Task: estimate the DFT-PBEsol result for Ti4C3N [R-3m].
Answer: resistivity at 300 K of a square wire 8 nm wide 30.2 μΩ cm

Q: What does DFT-r2SCAN give for Ho3CuGeS7 [P63]?
A: The density is 5.86 g/cm³ and the energy above competing phases is -6 meV/atom.

Task: estimate the HSEsol result for MgCdSn2P4 [I-4].
Answer: net magnetic moment 0.0 μB per atom

Q: What does a photodiode's simulation (drift-diffusion from r2SCAN+rVV10 and HSE06, with an input set by hand) give for CdGa4Sb4Se [R3m] (wavelength: 940, thickness: 600, diameter: 5, bias: 1.2, gap: HSE06, bands: hse06, hole mobility: 45) (remark: with an input set by hand)?
A: The photodiode bandwidth is 27.26 GHz, the quantum efficiency at 940 nm is 86 %, the bandwidth-efficiency product is 23.47 GHz and the saturation current density is 7483.0 A/cm².

Task: estimate the r2SCAN+U result for Zn2Mo3O8 [P6_3mc].
Answer: density 6.35 g/cm³ and energy above competing phases 94 meV/atom

Task: estimate the DFT-r2SCAN result for rock-salt ScS.
Answer: volume 18 Å³ per atom
In the lab, it shows a volume of 17.23 Å³/atom (diffraction).

Q: What does DFT-r2SCAN give for Rh2Au [P-3m1]?
A: The bulk modulus is 222 GPa.

Task: estimate the DFT-r2SCAN result for BaMnAsF [P4/nmm].
Answer: bulk modulus 53 GPa